Calculated properties

| crystal | symmetry | system | observed | functional | remark | result |
|---|---|---|---|---|---|---|
| Nb4W3Mo | Pm | -1.5% biaxial strain in the (001) plane | - | PBE | - | calculated band gap 0.00 eV |
| tetragonal PbZrBa₂O₆ | No. 123 | - | - | PBE | doubtful: it includes the strain energy of another functional's geometry | formation energy -2.47 eV per atom |
| trigonal Al₃B₅P₈ | No. 156 | - | - | r2SCAN | doubtful: it includes the strain energy of another functional's geometry | formation energy 0.00 eV per atom |
| Hf3Zr2N5 | R-3m | -1% uniaxial strain along [1-100] | - | PBEsol | - | volume 11.5 Å³ per atom |
| cubic PbTiO3 | Pm-3m | started as Pm-3m | PbTiO3 (P4mm): formation enthalpy -1194 kJ/mol (298 K, Kubaschewski's thermochemical tables) | PBEsol | - | formation energy -2.40 eV per atom |
| fluorite-type SrCl2 | Fm-3m | started as fluorite | formation enthalpy -828.9 kJ/mol (cubic, 298 K) | SevenNet-l3i5 (machine-learned potential) | - | formation energy -2.53 eV per atom |
| monoclinic ordered Cs₀.₅Rb₀.₅GeCl₃ | No. 6 | - | - | revPBE+D3(BJ) | doubtful | hole mass (harmonic mean over directions) 2.215 m_e |
| rutile niobium dioxide | No. 136 | under an applied pressure of 6 GPa | NbO2 (I41/a) at ambient pressure: band gap 0.88 eV | revTPSS | - | calculated band gap 0.00 eV |
| Mo2SSe3 | P-3m1 | - | - | GFN1-xTB (tight binding) | doubtful: it relaxed to a cell whose proportions differ from the given one's by over 8% | volume 19.6 Å³ per atom |
| rock-salt niobium carbide | No. 225 | - | - | optB88-vdW | - | density of states within about 0.2 eV of the Fermi level 0.382 states/eV per atom; mean Fermi velocity 7.784 10⁵ m/s |
| ScIn2GaO6 | R3 | +1.5% biaxial strain in the (0001) plane, other dimensions held | - | PBE | - | hole mass (harmonic mean over directions) 1.753 m_e |
| orthorhombic Y₄PbSrO₈ | No. 38 | lattice parameters set to SrPbLa₄O₈ values | - | HSE06 | - | calculated band gap 4.05 eV |